Calculations on RbCdBiI$_{6}$ (rubidium cadmium bismuth iodide) (space group P312, no. 149) (pressure: 4.5 GPa) with HSE06 yield a volume of 38.4 Å³ per atom. With HSE06, we obtain for Hf$_{2}$CP (space group P6$_{3}$/mmc, no. 194) a volume of 15.1 Å³ per atom. With PET-OMAD-S (machine-learned potential), we obtain for the Ru-Pt-Li compound RuPt$_{2}$Li (space group P4/mmm, no. 123) a volume of 14.0 Å³ per atom. With SevenNet-l3i5 (machine-learned potential), we obtain for InAl$_{4}$Sb$_{2}$P$_{3}$ (space group Cm, no. 8) a volume of 25.4 Å³ per atom. In experiments on AlAs (F-43m), the volume is 22.67 Å³/atom (diffraction). Calculations on zinc-blende AlAs (space group F-43m) with WC yield a volume of 22.9 Å³ per atom. Calculations on SrTe (space group P63/mmc) with r²SCAN yield a volume of 38.2 Å³ per atom. Calculations on half-Heusler TiIrAs (under biaxial strain of +0.5% in the (001) plane) with LDA yield a volume of 16.6 Å³ per atom. Calculations on V$_{3}$N (vanadium nitride) (space group P6$_{3}$22, no. 182) with MS-B86bl yield a volume of 11.4 Å³ per atom. Calculations on Sn$_{3}$Se$_{4}$Te$_{2}$ (space group P$\bar{3}$m1, no. 164) with vdW-DF2 yield a volume of 32.2 Å³ per atom. Calculations on AlB$_{4}$N$_{5}$ (space group Imm2, no. 44) (pressure: 12 GPa) with OFR2 yield a volume of 6.6 Å³ per atom. Calculations on Hf$_{2}$CN$_{4}$ (space group P$\bar{3}$m1, no. 164) (+1% uniaxial deformation along [0001]) with HSE06 yield a volume of 12.2 Å³ per atom. Calculations on Cs$_{2}$MoOBr$_{5}$ (space group I4mm, no. 107) (under biaxial strain of +3% in the (001) plane) with HSE06 yield a volume of 37.4 Å³ per atom. With r²SCAN, we obtain for Ca$_{3}$In$_{2}$O$_{6}$ (calcium indium oxide) (space group I4/mmm, no. 139) (pressure: 6 GPa) a volume of 13.8 Å³ per atom. With LDA, we obtain for ZrGeSb (space group P4/nmm) (+1% uniaxial strain along [001]) a volume of 20.3 Å³ per atom. With r²SCAN, we obtain for CuScTe$_{2}$ (copper scandium telluride) (space group R3m, no. 160) a volume of 30.1 Å³ per atom. Calculations on Sc2SiSe (space group P4/mmm) with MS-B86bl yield a volume of 20.8 Å³ per atom. Calculations on CsRbCa$_{2}$AsSb (space group P4mm, no. 99) with PBEsol yield a volume of 37.8 Å³ per atom. With r2SCAN-L, we obtain for the Mg-Pd-Ga compound Mg$_{2}$Pd$_{3}$Ga (space group P$\bar{3}$m1, no. 164) a volume of 15.4 Å³ per atom. With PBEsol, we obtain for the Sr-Ca-Pt-Ga compound SrCaPt$_{2}$Ga$_{4}$ (space group Amm2, no. 38) a volume of 19.9 Å³ per atom. With PBEsol, we obtain for TiIrGe (space group F-43m) a volume of 17.1 Å³ per atom. Calculations on Cs2Na3LiP2 (space group Pm) with HSE06 yield a volume of 30.3 Å³ per atom. Calculations on the Ta-Ni-Ga compound TaNiGa (space group F$\bar{4}$3m, no. 216) (under biaxial strain of +2% in the (001) plane) with HSE06 yield a volume of 15.8 Å³ per atom. In the lab, unstrained TiO2 (P42/mnm) shows a volume of 10.41 Å³/atom (diffraction). With Buckingham (force field), we obtain for titanium dioxide (space group Pna2$_{1}$, no. 33) (-2% uniaxial deformation along [010]) a volume of 25.5 Å³ per atom. Calculations on CdTa2O6 (space group C2/m) with r2SCAN+rVV10 yield a volume of 13.2 Å³ per atom. In experiments on ScN (Fm-3m), the volume is 11.39 Å³/atom (diffraction). With LDA, we obtain for scandium nitride (space group P$\bar{6}$m2, no. 187) a volume of 11.1 Å³ per atom. With PET-OMAD-S+D3(BJ) (machine-learned potential), we obtain for B4PAsSb2 (space group R3m) (-1% uniaxial strain along [11-20]) a volume of 14.7 Å³ per atom. Calculations on K2PdO3 (space group C2/m) with r²SCAN yield a volume of 14.0 Å³ per atom. Measurements on LaS2 (Pnma) find a volume of 22.93 Å³/atom (diffraction). Calculations on lanthanum disulfide (space group C2/m, no. 12) with r²SCAN yield a volume of 26.1 Å³ per atom. Calculations on Nb$_{2}$BSb (space group P6$_{3}$/mmc, no. 194) with HSE06 yield a volume of 16.2 Å³ per atom. With SevenNet-l3i5 (machine-learned potential), we obtain for Tl$_{2}$NaInF$_{6}$ (thallium sodium indium fluoride) (space group I4/m, no. 87) a volume of 17.3 Å³ per atom. Calculations on Sr2As2O2TeSe2 (space group C2/m) with r²SCAN yield a volume of 23.9 Å³ per atom. With rVV10, we obtain for WMo3Se8 (space group P-6m2) (-0.75% uniaxial strain along [11-20]) a volume of 21.3 Å³ per atom.